Simulation summary

crystal	space group	method	average volume per atom [Å³/atom]	experiment
TiNiGe	P6_3mc	r²SCAN	14.5	-
MgAu2Al	Fm-3m	GGA-PBE	17.2	-
RbMn2AsPo	P4/nmm	r²SCAN	28.7	-
Cs2BeAs2	C2/c	HSEsol	31.0	-
NaAlSe2	I4/mcm	r²SCAN	23.1	NaAlSe2 (C2/c): volume = 24.88 Å³/atom (diffraction)
Hf4Co2Cd2In3	P2/m	r²SCAN	19.7	-
NaY3Zn2Bi4	P6_3/mmc	r²SCAN	27.7	-
SrMgCoIn4	P4/mmm	r²SCAN	24.1	-
Eu2RhPd	Fm-3m	r²SCAN	22.2	-
TiBeP	Pnma	r²SCAN	11.9	-
B82-Zr2Al	P6_3/mmc	r²SCAN	20.6	-
GaGe2As	Pmm2	r²SCAN	22.8	-
Dy2GeTe	I41/amd	GGA-PBE	27.5	-
Zr3B4H3	R-3m	GGA-PBE	8.9	-
Pt2CrO6	P2_1/c	r²SCAN+U	10.4	-
Gd2MgTe4	P-3m1	r²SCAN	36.0	-